Sc3GaC (#221), neutral Ga-site vacancy, periodic cell with 35 atoms by DFT-LDA → average DOS within approximately ±0.4 eV of the Fermi level 0.454 states/eV per atom
Si4GeC2Sn (#6) by DFT (PBEsol) → mass per unit volume 4.181 g/cm^3, avg. NN distance rNN 1.973 Å, cell length a 6.000 Å, b-axis lattice constant 3.429 Å, unit cell dimension c 6.326 Å, cell angle beta (conventional cell) 90.09 degrees
HfTiO4(100) surface (#12), thickness t = 18.3 Å by DFT (PBE) → IP 5.72 eV
Ga5AlPAs5 (#6), neutral As-on-Ga antisite (site 5 of 5), periodic cell with 24 atoms by r2SCAN meta-GGA → calculated gap between the highest occupied and lowest unoccupied levels 0.000 eV
GaAl2As3 (#119) by PET-OMat-S (machine-learned potential) → formation energy per atom -0.43 eV per atom
HfSSe (#12), ultrathin sheet, 1L by optB88-vdW (remark: doubtful: the k-points may have missed a band edge, or a crossing of bands) → average electron effective mass 0.40 m_0
GeSiO4 (C2221), N substituting for O (site 2 of 2), 6.25% N by HSE06@PBE (remark: doubtful) → calculated largest spacing between adjacent energy levels near the Fermi level 3.004 eV
BiBr3, ultrathin sheet by DFT (PBE) → IP 7.28 eV
HgMg4ZnS4Se2 (#8) by r2SCAN meta-GGA → mean interatomic distance between zinc and its 4 nearest neighbouring atoms 2.418 Å, mean interatomic distance between magnesium and its 4 nearest neighbouring atoms 2.488 Å
δ-GaSe (#186), ultrathin sheet, 1L by DFT-LDA → IP 5.93 eV [measured: GaSe (P-6m2): ionisation energy = 5.4 eV (ultraviolet photoemission in ultrahigh vacuum)]
CsCl-type RbBr(110) surface, thickness t = 11.5 Å by DFT (PBEsol) → avg. NN distance rNN 3.484 Å, film thickness t from the outermost nuclear positions 8.624 Å, minimum interatomic distance 3.466 Å
Al4PAs2Sb (Pmm2), neutral P vacancy, 32-atom cell, from the pure elements by PET-OMat-S+D3(BJ) (machine-learned potential) → formation energy E_f 3.82 eV
NbWSSe3 (#156), neutral W-site vacancy, periodic cell with 24 atoms by DFT (PBE) → average DOS within approximately ±0.4 eV of the Fermi level 0.683 states/eV per atom
TaNbAsP (#44) by PW91 (remark: doubtful: it includes the strain energy of another functional's geometry) → formation energy per atom -0.81 eV per atom
Na2La2Sb2O(100) surface (#44), thickness t = 7.0 Å by DFT (PBE) → work function 3.15 eV
Hf3InN4 (#221), neutral N-site vacancy (next to 6 Hf), 32-atom cell, μi = μi(pure element) by DFT (PBE) (remark: doubtful) → formation energy E_f 2.98 eV